With GGA-PBEsol, we obtain for ordered PtGe0.5Si0.5 (Pmma) (+2% equibiaxial strain in (001)) a DOS near E_F (about ±0.2 eV) of 0.172 states/eV per atom and an average of the two in-plane principal stresses (tension taken as positive) of 4.943 GPa. With PW91, we obtain for 1T-PdTe2 a DOS near E_F (about ±0.2 eV) of 0.495 states/eV per atom and a ⟨v_F⟩ of 6.411 10⁵ m/s. Calculations on Mn3SnC (Pm-3m) ((001) in-plane biaxial strain of +2%, no out-of-plane cell relaxation) with DFT-LDA yield a DOS near E_F (about ±0.2 eV) of 0.922 states/eV per atom, a spin polarisation of the electronic states near the Fermi level of -29.21 % and a largest atomic spin magnetic moment of 1.093 μ_B. As measured, unstrained Mn3SnC (cubic antiperovskite, Pm-3m) has an ordered moment of 2.5 μB (for Mn, 6 K, neutron powder diffraction). Calculations on a 2D sheet of TaSe2 (same cell size and shape as TaS2) with DFT-LDA yield a DOS near E_F (about ±0.2 eV) of 0.621 states/eV per atom. With GGA-PBEsol, we obtain for AgSb2Au (Cmmm) (at 3 GPa) a DOS near E_F (about ±0.2 eV) of 0.384 states/eV per atom and a ⟨v_F⟩ of 12.27 10⁵ m/s. With GGA-PBEsol, we obtain for Li4SnH4 (I4/m) a DOS near E_F (about ±0.2 eV) of 0.158 states/eV per atom. Calculations on TaNbO4 (Cmmm) with DFT-LDA yield a DOS near E_F (about ±0.2 eV) of 0.495 states/eV per atom. With DFT-LDA, we obtain for Ti2SiGe (Pmmm) (+3% shear strain between [010] and [001]) a DOS near E_F (about ±0.2 eV) of 0.543 states/eV per atom, a strain energy of -1.328 meV per atom and a shearing stress (τ) of -0.743 GPa.